DFT results

Crystal; Symmetry; Case; Method; Remark; Volume [Å³/atom]; measured
Ti2Ta2Si3Ge; No. 25; +2.4% (001) biaxial strain; PBEsol; -; 15.6; -
Ba2HgCuO4; No. 123; -; PBEsol; -; 18.0; -
VCo2NiSi8; No. 123; at p = 4 GPa; PET-MAD-S 1.6 (machine-learned potential); -; 13.1; -
RuRhAl2; No. 123; -; PBEsol; -; 13.1; -
CoNiAl2; No. 123; -; PBE; -; 11.9; -
SiO2; No. 141; -2.4% [100] uniaxial strain; RPBE; -; 8.9; unstrained SiO2 (P3221): volume 12.56 Å³/atom (298 K, diffraction)
Al5BSb6; No. 156; -; LDA; -; 26.5; -
Ti5Mo2C3N4; Cm; -; PBEsol; -; 9.6; -
YFe2Si2; No. 139; -; PBEsol; -; 14.5; -
Al2O3; No. 148; +0.8% (0001) biaxial strain; rigid-ion Morse (force field); -; 8.7; unstrained Al2O3 (R-3c): volume 8.48 Å³/atom (diffraction)
InGa3Al2N6; Cm; +1% biaxial strain in the (001) plane; PBEsol; -; 11.8; -
Ru5Pt; No. 187; -; MACE-MPA-0 (machine-learned potential); -; 14.1; -
Ag6InSn; No. 123; -; PBE; -; 19.2; -
GaAl3As4; No. 10; +1% (100) biaxial strain; GFN1-xTB (tight binding); doubtful: it relaxed to a cell whose proportions differ from the given one's by over 8%; 17.7; -
Heusler LiAg2In; Fm-3m; +2% uniaxial strain along [111]; PBE; -; 18.6; unstrained LiAg2In (Fm-3m): volume 17.72 Å³/atom (diffraction)
Ge2Si3; No. 166; -; GFN1-xTB (tight binding); -; 22.8; -